First-principles data

We ran LDA on ScInGe2Sb2Te8 (R3m) (remark: doubtful: it includes the strain energy of another functional's geometry) and found that its energy of mixing from ScGeSbTe4 and InGeSbTe4 in the R3m structure is 4.023 meV/atom.
When 3C-GaP is calculated with PBE+D3(BJ), the Poisson's ratio (Hill average) is 0.256, the longitudinal speed of sound in a polycrystal is 6.151 km/s, the transverse speed of sound in a polycrystal is 3.525 km/s and the elastic Debye temperature is 424.9 K. Measurements on it find a Poisson's ratio of 0.244 (isotropic average of measured elastic constants), a longitudinal speed of sound of 6.3 km/s, a transverse speed of sound of 3.75 km/s and a Debye temperature of 460 K (cubic).
When D03 TaW3(110) surface (film thickness 6.7 Å) is calculated with GGA-PBEsol, the density of states within about 0.2 eV of the Fermi level is 0.999 states/eV per atom.
When CuPt-ordered InGaSb2(11-20) surface (film thickness 6.7 Å) is calculated with GGA-PBEsol (remark: doubtful), the density of states within about 0.2 eV of the Fermi level is 0.073 states/eV per atom.
We ran r²SCAN on Bi substituting for Co in CoNi2S4 (Fddd) (1 in 4) and found that its substitution energy is 2.60 eV.
We ran r²SCAN on BaRu2P2(101) surface (I4/mmm) (film thickness 11.4 Å) and found that its calculated band gap is 0.00 eV.
When iron replacing chromium in LaCrO3 (R-3c) (1 out of 6) is calculated with GGA-PBE, the lattice constant a is 5.570 Å, the lattice constant c is 13.34 Å, the mean distance from the doped site to its 6 nearest neighbours is 2.029 Å and the change in volume per atom is 0.590 %.
We ran GGA-PBE on Sb substituting for Ge in PbGe (F-43m) (1 in 16) and found that its substitution energy is -0.20 eV.
We ran PBE+D3(BJ) on the neutral nitrogen vacancy (site 1 of 8) in SiGe5N8 (Pm) (periodic cell with 28 atoms) and found that its calculated widest gap near the Fermi level is 1.082 eV and its calculated gap between filled and empty levels is 0.035 eV.
We ran GGA-PBEsol on the neutral tantalum vacancy in M-YTaO4 (C2/c) (periodic cell with 24 atoms) and found that its net spin moment of the cell is 5 μB and its largest spin moment on one atom is 0.692 μB.
When neutral hydrogen in an interstitial position in ferroelectric LiTaO3 (40-atom simulation cell, with respect to the elemental phases) is calculated with SevenNet-0 (machine-learned potential), the formation energy is 0.21 eV.
When a substitutional silicon atom in cubic diamond (C) (1 out of 32) is calculated with r²SCAN (remark: doubtful), the substitution energy is 3.74 eV.
We ran GGA-PBE on Ta3Nb3Sn2 (Pmm2) (remark: doubtful: it includes the strain energy of another functional's geometry) and found that its formation energy is -0.08 eV/atom.
When In4P3N (P-43m) is calculated with r²SCAN, the formation energy is -0.20 eV/atom.
We ran GGA-PBEsol on ScAlN2(001) surface (I4_1/amd) (film thickness 4.2 Å) and found that its mean distance to the nearest neighbour is 2.047 Å, its distance between the film's outermost nuclei is 2.232 Å and its shortest distance between two atoms is 1.925 Å.
We ran GGA-PBE on SnPbSi6(11-20) surface (R3m) (film thickness 8.2 Å) (remark: doubtful) and found that its work function is 4.32 eV.
We ran LDA on IrPtSi2(010) surface (Pmc2_1) (film thickness 12.2 Å) (remark: doubtful: it includes the strain energy of another functional's geometry) and found that its surface energy is 2.66 J/m2.
We ran rev-vdW-DF2 on Nb2MoCN2(11-20) surface (P-6m2) (film thickness 4.4 Å) and found that its work function is 4.19 eV.
We ran BLYP on TiSi2-type TiGe2(100) surface (film thickness 3.7 Å) and found that its work function is 3.52 eV.
We ran MS2 on germanium replacing boron (next to 4 N) in B4N3As (Pmm2) (dopant: Ge, 12.5%) and found that its density of states within about 0.4 eV of the Fermi level is 0.116 states/eV per atom.
We ran r²SCAN on CaZnBiF(100) surface (P4/nmm) (film thickness 4.2 Å) and found that its mean distance to the nearest neighbour is 2.416 Å, its distance between the film's outermost nuclei is 3.630 Å and its shortest distance between two atoms is 2.224 Å.
When Zr substituting for Ti (6-fold site) in TiO (P-62m) (1 in 18) is calculated with GGA-PBE, the lattice constant a is 5.044 Å, the lattice constant c is 2.900 Å, the mean distance from the doped site to its 6 nearest neighbours is 2.180 Å and the change in volume per atom is 1.647 %.
We ran SevenNet-l3i5 (machine-learned potential) on β-Sn3N4 (P6_3/m) and found that its volume is 17.4 Å³/atom.
When ilmenite-type MgSnO3(0001) surface (R-3) (film thickness 4.7 Å) is calculated with LDA, the electron affinity is 2.56 eV.